We ran GGA-PBEsol on Mg1 Rb2 Se4 Zn2(010) surface in C2/m, no. 12 (6.0 Å film) and found that its conduction band minimum below the vacuum level is 2.98 eV.
We ran r2SCAN meta-GGA on the neutral Al vacancy (V_Al) in Al1 Ga1 Mg1 O4 in C2/m, no. 12 (42-atom cell) and found that its mean outward displacement of first-shell atoms from the defect site is 0.152 angstrom and its largest host-atom relaxation distance is 0.287 angstrom.
When TaNb2Se6H3 in Cm is calculated with r2SCAN+D3(BJ), the E_form is -0.87 eV atom⁻¹.
We ran HISS on As2 In3 P1 in P3̄m1, no. 164 (remark: doubtful) and found that its D(E) averaged from about 0.2 eV below to about 0.2 eV above EF is 0.393 states/eV per atom.
We ran optPBE-vdW on a (010) film of Ti4Fe2As3 (about 11 Å thick ({10-10} on the underlying hexagonal axes), with Nb for the outermost Ti) and found that its work function is 4.22 eV.
We ran HSE06 hybrid DFT on Mg1 Te1 in Pmmn, no. 59 and found that its calculated band-gap energy is 3.19 eV. As measured, Mg1 Te1 (F-43m) has a band gap of 3.6 eV.
When ordered Hf₀.₈Ti₀.₂N(100) surface in I4/m, no. 87 (7.0 Å film) is calculated with PET-OMAD-S (machine-learned potential), the surface formation energy is 2.00 J/m2.
When the (010) surface of TiGa2F8 in C2/m (10.3 Å film) is calculated with DFT-LDA (remark: doubtful: it includes the strain energy of another functional's geometry), the surface formation energy is 0.57 J/m2.
When the neutral Ag self-interstitial (Agᵢ) in Ag1 F6 K1 Ru1 in P312, no. 149 (27-atom cell) is calculated with PBEsol+DMFT (remark: doubtful: the cells may be in different spin or electronic states, so their differences needn't come from the stated change), the largest lasting magnetic moment of any d shell in the paramagnetic regime is 0.961 μ_B and the largest instantaneous d-electron local moment is 1.297 μ_B.
When C2 Cu1 N1 Zr4(112̄0) surface in R3̄m, no. 166 (4.9 Å film) is calculated with r2SCAN meta-GGA, the surface formation energy is 2.56 J/m2.
We ran r2SCAN meta-GGA on Hf2Cu2SnSiAsP in I212121 and found that its mean P–neighbor distance (8 nearest neighbors) is 2.608 angstrom.
We ran PBEsol+DMFT on Cr1 Mo1 Pt14 in P4/mmm, no. 123 and found that its largest lasting magnetic moment of any d shell in the paramagnetic regime is 3.621 μ_B and its largest instantaneous d-electron local moment is 3.827 μ_B.
We ran r2SCAN-L on Ge incorporated on the Ti sublattice (Ge_Ti) in C1 Ti2 in Fd3̄m, no. 227 (1 in 32) (remark: doubtful: it includes the strain energy of another functional's geometry) and found that its ΔE_sub is 2.89 eV.
We ran HSE06 hybrid DFT on N incorporated on the O sublattice (N_O) (site 2 of 2) in Ni4 O8 Sr1 in R3̄m, no. 166 (1 in 16) and found that its net spin magnetisation per cell is 3 μ_B and its maximum spin magnetic moment on a single atom is 1.713 μ_B.
We ran r2SCAN-L on Al1 Zr4 in I4/m, no. 87 and found that its D(E) averaged from about 0.2 eV below to about 0.2 eV above EF is 1.258 states/eV per atom.
We ran r2SCAN meta-GGA on the (101) surface of Nb5SiAs2 in I4/mcm (11.4 Å film) and found that its D(E) averaged from about 0.2 eV below to about 0.2 eV above EF is 0.545 states/eV per atom.
We ran r2SCAN meta-GGA on ordered Al₀.₇₅In₁.₂₅O₃ in Imm2, no. 44 (remark: doubtful: the cell and its end members may not have kept one structure) and found that its formation energy referenced to the P63/mmc phases of Al₂O₃ and In₂O₃ is 143.3 meV/atom.
We ran r2SCAN meta-GGA on a neutral Al-on-Ti antisite (site 3 of 5) in Ti5NbAl2C4 in P3m1 (48-atom cell) and found that its D(E) averaged from about 0.4 eV below to about 0.4 eV above EF is 0.293 states/eV per atom.
When ordered Hg₀.₆Zn₀.₄Te(100) surface in I4̄m2, no. 119 (8.9 Å film) is calculated with HSE06 hybrid DFT, the surface formation energy is 0.17 J/m2.
We ran GGA-PBEsol on Cl6 Ir1 Na1 Rb2(112̄0) surface in P3̄m1, no. 164 (10.5 Å film) and found that its conduction band minimum below the vacuum level is 3.57 eV.
When the neutral S vacancy (V_S) (site 8 of 10) in ordered W₀.₈Mo₀.₂S₂ in R3m, no. 160 (45-atom cell) is calculated with HSE06+D3(BJ), the calculated largest gap near EF is 0.957 eV and the calculated highest occupied to lowest unoccupied eigenvalue gap is 0.957 eV.
When Cu incorporated on the Mn sublattice (Cu_Mn) (site 1 of 2) in C1 Mn2 Sc1 Si2 Y1 in Cm, no. 8 (1 in 8) is calculated with vdW-DF, the D(E) averaged from about 0.4 eV below to about 0.4 eV above EF is 0.626 states/eV per atom, the spin polarization around the Fermi energy is -3.63 %, the net spin magnetisation per cell is 6.532 μ_B and the maximum spin magnetic moment on a single atom is 1.415 μ_B.
We ran r2SCAN meta-GGA on a neutral As-on-P antisite (site 6 of 6) in Ga7P6As in Cm (28-atom cell, from the pure elements) and found that its E_f is 0.18 eV.
When the (100) surface of MoFeRhNi in I-4m2 (3.6 Å film) is calculated with r2SCAN meta-GGA (remark: doubtful), the magnetization M is 0.67 Bohr magnetons per atom.
We ran DFT-LDA on As incorporated on the Se sublattice (As_Se) (site 2 of 3) in Pb3 S1 Se3 Sn1 in Pmm2, no. 25 (1 in 12) (remark: doubtful: it includes the strain energy of another functional's geometry) and found that its ΔE_sub is 1.10 eV.
When Na incorporated on the Ca sublattice (Na_Ca) in Ca1 Cu1 F5 in C2/c, no. 15 (1 in 4) is calculated with GGA-PBEsol (remark: not the ground state; doubtful), the ΔE_sub is 5.84 eV.
We ran mBEEF on Mg5 O6 V1(010) surface in C2/m, no. 12 (9.0 Å film) (remark: doubtful) and found that its magnetization M is 0.24 Bohr magnetons per atom.
When Nb incorporated on the Hf sublattice (Nb_Hf) in Hf1 O5 Y2 in C2/c, no. 15 (1 in 4) is calculated with HSE06 hybrid DFT, the ΔE_sub is 3.10 eV.
We ran PET-OMat-S+D3(BJ) (machine-learned potential) on ordered Hf₀.₅Zr₀.₅S₀.₅Se₁.₅ in Cm, no. 8 and found that its lowest Γ-point phonon frequency excluding acoustic modes (imaginary reported as negative) is 63.88 cm⁻¹.
We ran GGA-PBEsol on BaInGe in P3m1 and found that its average volume per atom is 30.5 Å^3/atom.
We ran r2SCAN meta-GGA on Ag1 Au1 Cl2 Cs2 F4 in Fmmm, no. 69 and found that its E_form is -1.75 eV atom⁻¹.
We ran WC on the (10-10) surface of Cs2SrMnBr6 in P-3m1 (20.0 Å film) and found that its magnetization M is 0.50 Bohr magnetons per atom.